Simulation summary

CsBiGeS4 (P2_1/c, #14) / DFT-PBE / energy of formation: -0.66 eV/atom
Tl3CuNb2Se12 (P2_1/c, #14) / rev-vdW-DF2 / energy of formation: -0.45 eV/atom
lanthanum oxide bromide (P4/nmm, #129) / HSE06+D3 / energy of formation: -3.25 eV/atom
hetaerolite (zinc manganese oxide) / PBE+D3 / energy of formation: -1.64 eV/atom; vs measured: formation enthalpy = -1337 kJ/mol (hetaerolite, 298.15 K)
LuNi (Pnma, #62) / r2SCAN+D3 / energy of formation: -0.45 eV/atom; vs measured: formation enthalpy = -95 kJ/mol, or -0.49 eV per atom (give or take 0.023, by high-temperature direct synthesis calorimetry)
monoclinic dicopper tin trisulfide / RPBE / energy of formation: -0.28 eV/atom; vs measured: formation enthalpy = -263.8 kJ/mol (powder, measured enthalpy of 2CuS + SnS reaction)
rock-salt thorium(IV) carbide / BEEF-vdW / energy of formation: -0.32 eV/atom; vs measured: formation enthalpy = -126.4 kJ/mol, or -0.655 eV/atom (cubic, 298 K)
Os2Si3 (Pbcn) / rev-vdW-DF2 / energy of formation: -0.41 eV/atom; vs measured: formation enthalpy = -49.5 kcal/mol (298 K)
beta-GaS (P63/mmc) / revPBE+D3 / energy of formation: -0.68 eV/atom; vs measured: formation enthalpy = -209.3 kJ/mol (298 K)
TlBiS2 (R-3m) / optB86b-vdW / energy of formation: -0.47 eV/atom
YGa (Cmcm, #63) / PBE+D3 / energy of formation: -0.70 eV/atom; vs measured: formation enthalpy = -140 kJ/mol (powder, high-temperature direct synthesis calorimetry)
rock-salt europium monosulfide (Fm-3m, #225) / DFT (r2SCAN) / energy of formation: -2.46 eV/atom; vs measured: formation enthalpy = -106.7 kcal/mol (298 K)